Simulation summary

| Formula | Space group | Theory | Bulk modulus [GPa] | experimental value |
|---|---|---|---|---|
| cubic BaNbO₃ | - | DFT-LDA | 203 | - |
| rhombohedral Li₄CoCuIn₂ | R3m, no. 160 | MACE-MPA-0 (machine-learned potential) | 47 | - |
| monoclinic MgS₂ | C2/m, no. 12 | r²SCAN | 64 | - |
| cotunnite-type SrH2 | Pnma | GGA-PBEsol | 41 | SrH2 (P63/mmc): bulk modulus = 42.4 GPa (extrapolated to zero pressure from above about 7 GPa, at room temperature, by x-ray diffraction under compression, on a powder) |
| hexagonal Ti₂BSn | P6₃/mmc, no. 194 | PET-OMat-S (machine-learned potential) | 115 | - |
| cubic ordered Mg₀.₇₅Zn₀.₂₅Se | Pm3̄m, no. 221 | GGA-PBE | 63 | - |
| tetragonal ordered Sn₀.₅Ge₀.₂₅Si₀.₂₅O₂ | I4̄, no. 82 | MACE-MPA-0 (machine-learned potential) | 191 | - |
| rock salt GeSe | Fm3̄m, no. 225 | r²SCAN | 63 | GeSe (Pnma): bulk modulus = 37.9 GPa |